| formula | space group | case | experiment | functional | remark | result |
|---|---|---|---|---|---|---|
| InAlSeS | Pnma, #62 | - | - | HSE | - | m_h* (harmonic average over directions) 0.391 m_e |
| CsSrBiBr6 | P312 | neutral Bi-on-Br antisite, 27-atom cell | - | PBEsol+D3(BJ) | - | total magnetization of the cell 1.999 Bohr magnetons; maximum local spin moment 0.809 Bohr magnetons |
| (11-20)-oriented La₂CoCuO₆ surface | R-3, #148 | 10.9 Å slab | - | BEEF-vdW | - | workfunction 5.57 eV |
| Zr4IrGa | P4/mcc | - | - | rev-vdW-DF2 | - | near-Fermi-level density of states (DOS, window half-width ≈ 0.4 eV) 1.211 states/eV per atom |
| MgCu2O3 | Pmmn | - | - | optPBE-vdW | - | near-Fermi-level density of states (DOS, window half-width ≈ 0.4 eV) 0.382 states/eV per atom |
| (010)-oriented Sc₃InGaN₅ surface | Imm2, #44 | 4.5 Å slab | - | HSE | - | mean nearest-neighbour (NN) spacing 2.154 Å; film thickness t from the outermost nuclear positions 2.574 Å; closest atom–atom distance 2.062 Å |
| MnFe₆Al₅ | - | (010) slab, film thickness ~12 Å, {110}-oriented with respect to the parent cubic axes, Sn in place of the outermost Al | - | r²SCAN | doubtful | workfunction 4.21 eV |
| lanthanum cobaltate (LaCoO₃) | Pnma, #62 | (001) surface, 5.4 Å slab | - | r²SCAN | - | surface energy σ 1.43 J/m^2 |
| (11-20)-oriented FeCo₆Pd surface | P3m1, #156 | 5.0 Å slab | - | GGA-PBEsol | - | surface energy σ 2.54 J/m^2 |
| PuSF | P4/nmm, #129 | - | - | r²SCAN | - | net magnetization 1.67 μ_B/atom |
| SnFBr | P2₁/m, #11 | 2D form, 2-layer slab | - | DFT-LDA | doubtful: the cells may differ in a second way, such as a distortion that only some of them made, so their differences needn't come from the stated change | VBM depth below vacuum 5.74 eV |
| (11-20)-oriented FeCo₄Ni surface | P3m1, #156 | 3.7 Å slab | - | r²SCAN | - | workfunction 4.24 eV |
| HfVMn₄ | F-43m, #216 | Y-for-Hf substitution, 1/4 substitution | - | PET-OMat-S (machine-learned potential) | - | substitutional energy 1.59 eV |
| Pt₃In₂ | P6₃/mmc, #194 | - | - | SOGGA | doubtful | near-Fermi-level density of states (DOS, window half-width ≈ 0.4 eV) 0.228 states/eV per atom |
| (10-10)-oriented FeGa₂Al₆ surface | P-62m, #189 | 12.1 Å slab | - | r2SCAN+SOC | - | surface energy σ 0.88 J/m^2 |
| (11-20)-oriented YZnAsO surface | R-3m, #166 | 3.9 Å slab | bulk YZnAsO (P4/nmm): band gap 1.9 eV (optical) | HISS | - | theoretical lowest direct bandgap 2.658 eV |